DFT results

With PBEsol, we obtain for the (110) surface of rock-salt RbH (Fm-3m) (12.6 Å film) an electron affinity (EA) of 0.84 eV. With PBE, we obtain for the (100) surface of ZnSnO3 (C2/m) (12.6 Å film) an electron affinity (EA) of 5.54 eV. Calculations on a (100)-oriented surface of ferroelectric orthorhombic hafnium oxide (10.5 Å thick film) with PW91 yield an electron affinity (EA) of 2.91 eV. Experimentally, HfO2 (phase not stated) has an electron affinity of 2.7 eV. With PBE, we obtain for a (100)-oriented surface of Si5C (I-4m2) (film thickness: 7.1 Å, termination: H) an electron affinity (EA) of 3.93 eV. With PBE, we obtain for a film, in (110) orientation, of SiO2 (silica) (ca. 12 Å thick) an electron affinity (EA) of 4.10 eV. With vdW-DF-C09, we obtain for a sheet of orthorhombic GeS (Pnma) (1 layer) (remark: doubtful: it relaxed to a cell whose proportions differ from the given one's by over 8%) an electron affinity (EA) of 3.36 eV. In experiments on GeS (Pnma), the electron affinity is 4.11 eV (photoemission ionisation energy minus band gap). With r2SCAN+D3(BJ), we obtain for a sheet of orthorhombic Sb2Se3 (Pnma) (1 layer) an electron affinity (EA) of 4.27 eV. When Sb2Se3 (Pnma) is measured, the electron affinity is 4.15 eV. With PBE, we obtain for a (001)-oriented surface of PdPtTe4 (P2_1/c) (6.6 Å thick film) an electron affinity (EA) of 4.08 eV. Calculations on a (100)-oriented surface of Hg3Cd2SeTe4 (Imm2) (6.8 Å thick film) with PBE yield an electron affinity (EA) of 4.07 eV. Calculations on a (11-20)-oriented surface of ZnCdSe2 (R3m) (6.1 Å thick film) with HSE06@PBE yield an electron affinity (EA) of 3.59 eV. With PBEsol, we obtain for a (010)-oriented surface of AlIn2P3 (Cc) (18.2 Å thick film) an electron affinity (EA) of 4.28 eV. With r2SCAN, we obtain for a (10-11)-oriented surface of C (carbon) (R-3) (film thickness: 10.2 Å, termination: H) an electron affinity (EA) of 0.61 eV. Calculations on a (110) film of BPC2 (about 11 Å thick ({112} on the underlying tetragonal axes)) with HSE06@PBE yield an electron affinity (EA) of 4.37 eV. With PBE, we obtain for a (010)-oriented surface of ZnPbS2 (Cm) (7.5 Å thick film) (remark: doubtful: the cells may differ in a second way, such as a distortion that only some of them made, so their differences needn't come from the stated change) an electron affinity (EA) of 3.11 eV. With LDA, we obtain for a (11-20)-oriented surface of AlGaNAs (P3m1) (7.0 Å thick film) an electron affinity (EA) of 4.10 eV. With HSE06@PBE, we obtain for a (11-20)-oriented surface of wurtzite gallium arsenide (8.0 Å thick film) an electron affinity (EA) of 3.53 eV. When GaAs (cubic, F-43m) is measured, the electron affinity is 4.07 eV. With PBE+D3, we obtain for a (110)-oriented surface of ZnTe (zinc telluride) (F-43m) (13.1 Å thick film) an electron affinity (EA) of 3.50 eV. In the lab, ZnTe (cubic, F-43m) shows an electron affinity of 3.5 eV. With LDA, we obtain for a sheet of WMoS3Se (Pm) (2 layers) (remark: doubtful) an electron affinity (EA) of 4.63 eV. Calculations on the (11-20) surface of GaAlB2N4 (P3m1) (5.8 Å film) with optB88-vdW yield an electron affinity (EA) of 3.37 eV. With HSE06, we obtain for a (11-20)-oriented surface of BiSb (bismuth antimonide) (R3m) (11.1 Å thick film) (remark: doubtful: the step to a band edge, which was taken from another method's bands, may not hold here) an electron affinity (EA) of 4.20 eV. With HSE06@PBE, we obtain for a film, in (110) orientation, of CdO (cadmium oxide) (approx. thickness 9 Å, Mg instead of the outermost Cd) an electron affinity (EA) of 4.38 eV. Calculations on a two-dimensional (2D) nanosheet of BN (boron nitride) (P-6m2) (2 monolayers) with HSE06@PBE (remark: doubtful) yield an electron affinity (EA) of 0.96 eV. In the lab, BN (cubic, F-43m) shows an electron affinity of -0.3 eV. With HSE06, we obtain for the (100) surface of In3PAsSb (Imm2) (6.5 Å film) an electron affinity (EA) of 4.30 eV. Calculations on a (100)-oriented surface of PbGeSSe (Pmn2_1) (10.2 Å thick film) with PBEsol yield an electron affinity (EA) of 3.97 eV.